monoclinic ordered SnS$_{1.5}$Se$_{0.5}$ (Pm, #6), isolated sheet, 1 layer / HSE06 hybrid DFT (remark: doubtful) / ionization potential 6.80 eV
monoclinic cadmium manganese selenide CdMnSe$_2$ (Cm, #8), S$_{\mathrm{Se}}$ (next to 3 Cd and 1 Mn), 1 in 16 / r2SCAN meta-GGA / substitution energy -0.21 eV
trigonal In$_4$Te$_2$SeS (P3m1, #156), neutral In$_{\mathrm{Se}}$, 32-atom cell / DFT-LDA (remark: doubtful: the moment doesn't fit the electron count, so bands are partly filled on this k-mesh) / calculated gap between filled and empty levels 0.000 eV
HfZrGe2O8 (I-4) / MACE-MPA-0 (machine-learned potential) / shear modulus (Hill average) 90.44 GPa / Young's modulus (Hill average) 237.3 GPa / highest zone-centre vibration of the computed cell 728.9 cm⁻¹ / energy of mixing from HfGeO4 and ZrGeO4 in the I41/a structure 0.728 meV/atom / Poisson's ratio (Hill average) 0.312 / longitudinal speed of sound in a polycrystal 6.869 km/s
monoclinic HfSSe (P2$_1$/m, #11), isolated sheet, 3 layers / HSE06@PBE / electron affinity 4.71 eV
TaNbC2 (P-6m2), (11-20) surface, 3.7 Å film / revPBE (remark: doubtful: it includes the strain energy of another functional's geometry) / surface energy 1.92 J/m2
(001)-oriented β-silver(I) telluride surface (P2$_1$/c, #14), 7.7 Å film / DFT (PBE) / electron affinity 3.89 eV
wurtzite SiGe (P63mc) / PET-MAD-S 1.6 (machine-learned potential) / elastic constant C44 40.19 GPa / Poisson's ratio (Hill average) 0.246 / longitudinal speed of sound in a polycrystal 6.104 km/s / transverse speed of sound in a polycrystal 3.542 km/s / elastic Debye temperature 421.4 K
(001)-oriented CrB-type calcium monosilicide surface, 3.9 Å film / PW91 / work function 2.88 eV
MgYAg (P31m), Sr substituting for Y, 1 in 9 / DFT (PBEsol) / density of states within about 0.4 eV of the Fermi level 0.833 states/eV per atom
Ti2ReRu (Fm-3m), (110) surface, 4.4 Å film / DFT (PBE) / density of states within about 0.2 eV of the Fermi level 1.151 states/eV per atom
tetragonal zirconium trialuminide / r2SCAN meta-GGA (remark: doubtful: it includes the strain energy of another functional's geometry) / formation energy -0.53 eV/atom [measured: formation enthalpy -206.4 kJ/mol (D023 tetragonal (tI16), 298 K, solution calorimetry in liquid Al)]